First-principles data

Formula, Symmetry, Case, Theory, Remark, Result, measured
Zr7C3N4, "Cm, no. 8", "point defect Va_C (q = 0) (site 1 of 3), 42-atom simulation cell, with respect to the elemental phases", GGA-PBEsol, -, energy of formation 1.35 eV, -
Ta4Mo3Ir, Pmmm, "neutral Ir vacancy, 32-atom cell", r2SCAN meta-GGA, -, average nearest-neighbor outward relaxation at the defect site -0.061 angstrom; maximum atomic displacement in the host lattice 0.066 angstrom, -
(100)-oriented GaAu4Hf surface, "Cmmm, no. 65", t_film = 7.3 Å, r2SCAN meta-GGA, -, average nearest-neighbor distance ⟨dNN⟩ 2.821 angstrom; separation of the film's two opposite outermost atomic planes 5.113 angstrom; min. internuclear distance 2.753 angstrom, -
cubic ZrMgF6, -, "point defect Ta_Zr, 1 out of 4", sX-LDA, -, computed max. energy gap near EF 6.597 eV; computed electronic gap between occupied and empty levels 1.920 eV; total spin magnetic moment of the cell 1 μB; highest spin magnetic moment among all atomic sites 0.841 μB, -
(101)-oriented Al2BaGe2 surface, "I4/mmm, no. 139", t_film = 8.1 Å, DFT-LDA, doubtful, WF 3.90 eV, -
Al7InPAs7, "Cm, no. 8", "point defect In_Al (q = 0) (site 2 of 5), cell size N_atoms = 32", r2SCAN meta-GGA, -, computed max. energy gap near EF 1.568 eV; computed electronic gap between occupied and empty levels 1.568 eV, -
Mo4ReS9Te, Cm, "sheet, 1 layer", r2SCAN meta-GGA, doubtful: it includes the strain energy of another functional's geometry, E_form -0.78 eV atom⁻¹, -
(11-20)-oriented CdMgSeTe surface, "R3m, no. 160", t_film = 11.0 Å, r²SCAN+D3(BJ)-ATM, -, ionization energy 5.74 eV, -
ilmenite-type MgGeO3, -, "point defect Ni_Mg, 1 out of 8", r2SCAN meta-GGA, -, lattice parameter a 4.942 angstrom; c 13.73 angstrom; mean distance between the dopant and its 6 nearest neighbours 2.086 angstrom; per-atom volume change ΔV/V0 -0.109 %, -
KRbSn2S3, R-3m, -, HSE06 hybrid DFT, -, E_form -0.75 eV atom⁻¹, -
Zr3Te, -, "(110) film, about 10 Å thick, with S for the outermost Te", HISS, -, WF 3.49 eV, -
BaPo, Fm-3m, "(110) surface, 7.5 Å film", sX-LDA, -, ionization energy 3.83 eV, -
(110)-oriented In4ZrSc5 surface, "P4/mmm, no. 123", t_film = 4.6 Å, HSE12s, doubtful: it includes the strain energy of another functional's geometry, surface energy 1.12 J m-2, -
SrPd2ZnGa, I-4m2, -, HSE06 hybrid DFT, -, DOS within ~0.4 eV of EF 0.357 states/eV per atom, -
(100)-oriented KRbSb2S4 surface, "C2, no. 5", t_film = 11.4 Å, GGA-PBEsol, -, surface energy 0.24 J m-2, -
(010)-oriented CaAs2 surface, "Pnma, no. 62", t_film = 9.4 Å, r2SCAN meta-GGA, -, E_vac − E_CBM 3.01 eV, -
BiCa2SbO6, "R-3, no. 148", "point defect As_Sb, 1 out of 4", vdW-DF-cx, doubtful: it includes the strain energy of another functional's geometry, substitution energy E_sub 0.98 eV, -
Zn4Ag8La, "C2/m, no. 12", "point defect C_i (q = 0), cell size N_atoms = 26", r2SCAN meta-GGA, -, maximum atomic displacement in the host lattice 0.166 angstrom, -
Fe2VNb, "P4/mmm, no. 123", "point defect Va_V (q = 0), cell size N_atoms = 32", r2SCAN meta-GGA, doubtful, average nearest-neighbor outward relaxation at the defect site -0.060 angstrom; maximum atomic displacement in the host lattice 0.061 angstrom, -
TlGaO2, Ima2, -, MACE-MPA-0 (machine-learned potential), -, bulk modulus 63 GPa, -
GdSi, "Pnma, no. 62", -, SevenNet-l3i5 (machine-learned potential), -, V/N 22.3 Å3/atom, volume = 22.12 Å³/atom (diffraction)
(010)-oriented ThCsS2F surface, "P21/m, no. 11", t_film = 10.4 Å, r2SCAN meta-GGA, -, E_vac − E_CBM 2.14 eV, -
NaCl, -, -, r2SCAN meta-GGA, -, V/N 21.8 Å3/atom, "volume = 22.43 Å³/atom (298 K, diffraction)"
(10-10)-oriented C14 Fe2Hf surface, -, t_film = 8.4 Å, r2SCAN meta-GGA, -, WF 3.93 eV, -
Ni5Co, "Cmmm, no. 65", -, EAM (force field), without LO-TO splitting, highest Γ-point phonon frequency 324 cm⁻¹, -
Zn5S2Te3, "I-4m2, no. 119", -, r²SCAN+rVV10, -, V/N 24.3 Å3/atom, -
AlGa5As4Sb2, "P3m1, no. 156", -, r2SCAN meta-GGA, -, computed electronic gap between occupied and empty levels 0.029 eV, -
W2MoSe2S2Te2, Cm, -, r²SCAN+D3(BJ), -, V/N 21.3 Å3/atom, -
Ag2SrBaTe2F2, "P4mm, no. 99", "point defect S_F, 1 out of 8", r2SCAN meta-GGA, -, lattice parameter a 4.470 angstrom; c 9.956 angstrom; mean distance between the dopant and its 4 nearest neighbours 2.799 angstrom; per-atom volume change ΔV/V0 3.891 %, -
(11-20)-oriented InZnAsSe surface, "R3m, no. 160", t_film = 12.5 Å, HISS, -, E_vac − E_CBM 3.86 eV, -
Sc4ZnN3, P63/mmc, "Fe substituting for Zn, 25% Fe", r2SCAN meta-GGA, -, lattice parameter a 3.181 angstrom; c 24.65 angstrom; mean distance between the dopant and its 12 nearest neighbours 3.064 angstrom; per-atom volume change ΔV/V0 -0.571 %, -
NbZrCN, "P3m1, no. 156", "point defect O_N, x_O = 11.1%", GGA-PBEsol, -, DOS within ~0.4 eV of EF 0.258 states/eV per atom, -